DFT results

Task: estimate the r²SCAN+D3(BJ) result for BiSb<sub>3</sub>Te<sub>6</sub> (Cm).
Answer: density 6.603 g/cm³, mean distance to the nearest neighbour 3.026 Å, lattice constant a 21.35 Å, lattice constant b 4.287 Å, lattice constant c 7.414 Å and β of the conventional cell 96.66 °

Q: What does PBEsol give for RbBrF (I4/mmm)?
A: The calculated band gap is 2.25 eV.

Q: What does r²SCAN+D3(BJ) give for Zr6Al2P (P-62m)?
A: The volume is 20.2 Å³ per atom.

Q: What does DD-RSH-CAM+SOC give for SnGeSTe (Pmn2<sub>1</sub>)?
A: The calculated band gap is 0.88 eV.

Q: What does r²SCAN+D3(BJ) give for TaWSe3S (Pm) (-1.5% biaxial strain in the (001) plane)?
A: The lowest optical phonon at the zone centre (negative if imaginary) is 42.09 cm⁻¹.

Q: What does PBEsol give for NiAs-type RhBi (P63/mmc) (remark: without LO-TO splitting)?
A: The highest zone-center phonon frequency is 204 cm⁻¹.

Q: What does r2SCAN give for TaSrNO<sub>2</sub> (Ima2)?
A: The hole mass (harmonic mean over directions) is 0.518 m_e.

Task: estimate the CHGNet 0.3.0 (machine-learned potential) result for RbY2InS4 (P-6m2) (+2% biaxial strain in the (11-20) plane).
Answer: volume 27.7 Å³ per atom

Q: What does HSE06 give for ordered CoS<sub>0.5</sub>Te<sub>0.5</sub> (P-4m2)?
A: The density of states within about 0.2 eV of the Fermi level is 0.435 states/eV per atom and the mean Fermi velocity is 2.730 10⁵ m/s.

Task: estimate the HSE06 result for LuSH (P-6m2) (in the unit cell of YSH).
Answer: calculated smallest direct gap 3.101 eV

Q: What does BEEF-vdW give for CdHg3Te4 (I-42m) (remark: without LO-TO splitting)?
A: The highest zone-center phonon frequency is 133 cm⁻¹.

Task: estimate the SevenNet-0+D3(BJ) (machine-learned potential) result for AgBaI<sub>2</sub>Br (C2).
Answer: formation energy -1.52 eV per atom

Task: estimate the AM05 result for calcium titanate-type magnesium aluminate.
Answer: calculated smallest direct gap 5.116 eV

Q: What does r2SCAN give for MoRu3Si4 (R3)?
A: The lowest optical phonon at the zone centre (negative if imaginary) is 155.9 cm⁻¹.

Q: What does optB88-vdW give for 1T-platinum disulfide (-1.5% (10-10) biaxial strain)?
A: The volume is 18.7 Å³ per atom.
Experimentally, unstrained PtS2 (P-3m1) has a volume of 18.26 Å³/atom (diffraction).

Q: What does PET-MAD-S 1.6+D3(BJ) (machine-learned potential) give for Hf4PtS6Se4 (P3m1)?
A: The shear modulus (Hill average) is 24.22 GPa, the Young's modulus (Hill average) is 59.78 GPa, the elastic constant C11 is 134.6 GPa, the elastic constant C12 is 29.50 GPa, the elastic constant C13 is 11.22 GPa and the elastic constant C33 is 35.84 GPa.

Q: What does rMS-RPBEl give for Sr2Pd (I4/mmm)?
A: The volume is 36.6 Å³ per atom.

Q: What does TM give for CuW<sub>2</sub>CS<sub>2</sub> (P3m1) (in the unit cell of Nb<sub>2</sub>CuCS<sub>2</sub>) (remark: doubtful: the cell isn't fully relaxed)?
A: The calculated band gap is 0.00 eV.

Q: What does HSE06 give for BaMgAu (P-6m2)?
A: The formation energy is -0.48 eV per atom.

Q: What does PBEsol give for BaAl2SiSe6 (P1) (+2.4% biaxial strain in the (010) plane)?
A: The energy relative to the unstrained cell is 4.915 meV/atom and the mean in-plane stress, positive in tension is 1.209 GPa.

Q: What does r2SCAN give for Ti2NbAl5 (Pmm2)?
A: The lattice constant a is 3.901 Å, the lattice constant b is 4.017 Å, the lattice constant c is 8.135 Å, the density is 4.214 g/cm³ and the mean distance to the nearest neighbour is 2.749 Å.

Task: estimate the DD-PBE0 result for SrBaSbCl (R3m).
Answer: calculated band gap 1.72 eV

Task: estimate the HSE06+D3(BJ) result for 2H-NbS2 (P63/mmc) (+4.5% shear strain between [1-100] and [0001]) (remark: without LO-TO splitting).
Answer: highest zone-center phonon frequency 442 cm⁻¹
Measurements on unstrained NbS2 (3-layer polytype, R3m) find a highest zone-centre phonon of 450 cm⁻¹ (Raman spectroscopy).

Task: estimate the MACE-MPA-0 (machine-learned potential) result for Ru<sub>3</sub>Nb<sub>2</sub>HfN<sub>6</sub> (P312) (remark: without LO-TO splitting).
Answer: highest zone-center phonon frequency 444 cm⁻¹